First-principles data

1. ordered AlSb$_{0.75}$As$_{0.25}$ [Amm2]: PBE+SOC (remark: doubtful: it includes the strain energy of another functional's geometry) formation energy from the elements -0.24 eV/atom
2. GeSn4C [P3m1]: PBEsol formation energy from the elements 0.73 eV/atom
3. C1 Pb2 Si1 [Cm]: MACE-MPA-0 (machine-learned potential) formation energy from the elements 0.45 eV/atom
4. BeHgZn2S4 [P3m1, trigonal]: MACE-MPA-0 (machine-learned potential) formation energy from the elements -0.63 eV/atom
5. tungsten vanadium selenide (WVSe$_4$) [P$\bar{6}$m2]: PBE+D3(BJ) formation energy from the elements -0.62 eV/atom
6. strontium scandium niobium oxide (Sr$_3$ScNbO$_7$) [I4mm]: PBE (remark: doubtful: it includes the strain energy of another functional's geometry) formation energy from the elements -3.11 eV/atom
7. Sn5SeTe4 [I4/mmm]: PET-OMAD-S (machine-learned potential) formation energy from the elements -0.31 eV/atom
8. iron palladium boride (FePd$_3$B$_2$) [Fmm2]: PBE (remark: not the ground state) formation energy from the elements -0.03 eV/atom
9. tungsten ruthenium silicide (WRuSi) [P$\bar{6}$2m]: LDA (remark: doubtful: it includes the strain energy of another functional's geometry) formation energy from the elements -0.26 eV/atom
10. Ga2 In4 P3 Sb3 [Cm]: PBE (remark: doubtful: it includes the strain energy of another functional's geometry) formation energy from the elements -0.15 eV/atom
11. barium lanthanum tantalum oxide (Ba$_2$LaTaO$_6$) [R$\bar{3}$]: PBEsol (remark: doubtful: it includes the strain energy of another functional's geometry) formation energy from the elements -3.16 eV/atom
12. ordered Sn$_{0.5}$Ge$_{0.5}$O [P4/nmm]: SevenNet-0 (machine-learned potential) (remark: doubtful: it includes the strain energy of another functional's geometry) formation energy from the elements -1.20 eV/atom
13. lithium indium iron selenide (Li$_2$InFeSe$_4$) [F222]: PBE formation energy from the elements -0.61 eV/atom
14. magnesium mercury indium silicide (Mg$_2$HgIn$_2$Si) [Pm]: LDA formation energy from the elements -0.08 eV/atom
15. hexagonal FeGe [P6/mmm], spins ferromagnetic: PBEsol formation energy from the elements -0.20 eV/atom
16. zinc tetraphosphide [P2$_1$/c]: r²SCAN formation energy from the elements -0.15 eV/atom
17. LiHF2 [R-3m]: SevenNet-l3i5 (machine-learned potential) formation energy from the elements -2.34 eV/atom [observed: formation enthalpy = -942.5 kJ/mol, or -2.442 eV/atom (298.15 K, National Bureau of Standards evaluation of thermochemical data)]
18. strontium scandium titanium oxide (SrSc$_2$TiO$_6$) [R32]: LAK (remark: doubtful: it includes the strain energy of another functional's geometry) formation energy from the elements -3.38 eV/atom
19. Fe1 H1 O2 [Cmcm]: WC (remark: not the ground state; doubtful: it includes the strain energy of another functional's geometry) formation energy from the elements -1.21 eV/atom [observed: formation enthalpy = -549.6 kJ/mol (powder, 298.15 K, acid-solution calorimetry)]
20. InAlO3 [R3]: PBEsol formation energy from the elements -2.30 eV/atom
21. MnPtAs [F-43m]: PBEsol formation energy from the elements -0.21 eV/atom
22. chalcopyrite lithium indium diselenide [I$\bar{4}$2d]: PBEsol formation energy from the elements -0.84 eV/atom
23. palladium manganese antimonide (PdMnSb) [I$\bar{4}$m2]: PBE (remark: not the ground state) formation energy from the elements -0.22 eV/atom
24. TiSiCSn [R3m]: PBE (remark: doubtful: it includes the strain energy of another functional's geometry) formation energy from the elements 0.35 eV/atom
25. SrHfCo2Ga10 [Pmmm, orthorhombic]: MACE-MPA-0 (machine-learned potential) formation energy from the elements -0.33 eV/atom
26. Bi1 S6 Sb3 [R3m]: PBE+D3(BJ) formation energy from the elements -0.37 eV/atom
27. HfZrN2 [P4/mmm]: PET-OMat-S (machine-learned potential) formation energy from the elements -1.81 eV/atom
28. Al1 P1 Se3 [R$\bar{3}$]: SevenNet-l3i5 (machine-learned potential) (remark: doubtful: it includes the strain energy of another functional's geometry) formation energy from the elements -0.37 eV/atom
29. LaMnZn$_2$ intermetallic [P4/mmm]: SevenNet-l3i5 (machine-learned potential) formation energy from the elements -0.05 eV/atom
30. PbFe2HfO6 [R32]: revTPSS (remark: doubtful: it includes the strain energy of another functional's geometry) formation energy from the elements -1.67 eV/atom
31. B2Al3As4Sb [Cm]: LDA (remark: doubtful: it includes the strain energy of another functional's geometry) formation energy from the elements 0.06 eV/atom
32. ordered Ga$_{0.8}$Al$_{0.2}$P$_{0.2}$As$_{0.8}$ [Cm]: LDA (remark: doubtful: it includes the strain energy of another functional's geometry) formation energy from the elements -0.35 eV/atom